Task: estimate the HSE06 result for CaCdAg₄S₄ [#12].
Answer: cell volume per atom 21 Å³ per atom

Q: What does PBEsol+SOC give for Cr₈Al₃C [#89]?
A: The density of states N(E) averaged over approximately E_F ± 0.4 eV is 0.954 states/eV per atom.

Q: What does N12 give for GdCuMnGe2 [I-4m2]?
A: The density of states N(E) averaged over approximately E_F ± 0.2 eV is 0.833 states/eV per atom, the degree of spin polarisation around E_F is -43.48 % and the maximum spin magnetic moment on a single atom is 6.706 μB.

Q: What does GGA-PBEsol give for Pt₄AuCu [#123]?
A: The formation energy per atom is 0.0 eV per atom.

Q: What does N12-SX give for Ag₂GaBO₄ [#82] (biaxially strained by +1.5% in the (001) plane)?
A: The calculated direct band gap is 2.307 eV, the strain-induced change in total energy is 1.666 meV per atom and the average in-plane normal stress (+ tensile, − compressive) is 1.766 GPa.

Q: What does GW (G0W0 from HSE06) give for chalcopyrite ZnGeAs2 [I-42d]?
A: The calculated energy band gap is 1.3 eV.
Experimentally, it has a band gap of 1.15 eV.

Q: What does GGA-PBEsol give for Sc₃NiAl₅ [#189]?
A: The c33 is 151.8 GPa, the c44 is 95.34 GPa, the ν (Hill average) is 0.211, the longitudinal wave velocity of the polycrystalline aggregate is 7.353 km s⁻¹, the transverse sound velocity v_t of the polycrystalline aggregate is 4.449 km s⁻¹ and the θ_D from elastic constants is 566.1 K.

Task: estimate the r2SCAN-L result for CsBaN₃O₆ [#146].
Answer: cell volume per atom 19 Å³ per atom

Q: What does r2SCAN+D3(BJ) give for KGaGeS₄ [#82]?
A: The average high-frequency dielectric constant is 4.568, the n_∞ (orientational average) is 2.137 and the birefringence (n_e − n_o) is -0.069.

Task: estimate the mBEEF result for infinite-layer SrCuO2 [P4/mmm].
Answer: density of states N(E) averaged over approximately E_F ± 0.2 eV 0.178 states/eV per atom and average Fermi velocity 6.822 10⁵ m/s

Q: What does HSE06 give for ordered Zn₀.₅Cd₀.₅Cl₂ [#17]?
A: The calculated direct band gap is 4.969 eV.

Q: What does PET-OMat-S (machine-learned potential) give for ordered Mg₀.₅Cd₀.₅Sc [#123] (remark: without LO-TO splitting)?
A: The highest optical phonon frequency at Γ is 262 cm-1.

Task: estimate the GGA-PBEsol result for Rh2PtAl3 [P4/mmm].
Answer: density of states N(E) averaged over approximately E_F ± 0.4 eV 0.420 states/eV per atom and highest Gamma-point phonon wavenumber of the calculated cell 358.8 cm-1

Task: estimate the HSE06 result for BaAgSeF [P4/nmm] (+1% uniaxial strain along [100]).
Answer: calculated direct band gap 2.208 eV, strain-induced change in total energy 0.493 meV per atom and stress along the uniaxial loading direction (positive for tension) 0.697 GPa

Task: estimate the r2SCAN+SOC result for Hf₃Sb₂ [#166].
Answer: formation energy per atom -0.4 eV per atom

Q: What does GGA-PBEsol give for GaB₃As₄ [#164]?
A: The density of states N(E) averaged over approximately E_F ± 0.2 eV is 0.281 states/eV per atom.

Q: What does GGA-PBEsol give for wurtzite zinc oxide?
A: The highest Gamma-point phonon wavenumber of the calculated cell is 531.3 cm-1.

Task: estimate the HSE06 result for InCdBiBr₆ [#149].
Answer: highest Gamma-point phonon wavenumber of the calculated cell 153.0 cm-1

Task: estimate the HSE06 result for LiZrIrPb [#216].
Answer: calculated direct band gap 2.539 eV, reciprocal of the direction-averaged inverse hole effective mass 0.568 m_0, G_H 69.21 GPa, E_Hill 179.2 GPa, c11 206.7 GPa and c12 114.8 GPa

Task: estimate the r²SCAN result for Ta3TiMo2 [P4/mmm].
Answer: electrical resistivity at 300 K 28 uOhm cm

Task: estimate the HSE12 result for W₂GaC [#194] (at a pressure of 6 GPa) (remark: without LO-TO splitting).
Answer: highest optical phonon frequency at Γ 690 cm-1

Q: What does vdW-DF-cx give for TiMoGe₂ [#44] (remark: doubtful: it includes the strain energy of another functional's geometry)?
A: The formation energy per atom is -0.2 eV per atom.

Q: What does GGA-PBEsol give for Ta₅W [#65]?
A: The density of states N(E) averaged over approximately E_F ± 0.2 eV is 1.110 states/eV per atom, the direction-averaged Drude plasma frequency is 7.458 eV and the (ρλ)_avg over directions is 5.481 10⁻¹⁶ Ω m².

Task: estimate the LDA result for B2 iron monoaluminide.
Answer: density of states N(E) averaged over approximately E_F ± 0.2 eV 1.158 states/eV per atom, average Fermi velocity 3.074 10⁵ m/s, degree of spin polarisation around E_F -62.12 % and maximum spin magnetic moment on a single atom 0.691 μB
Experimentally, it has an ordered moment of 0 μB (for Fe).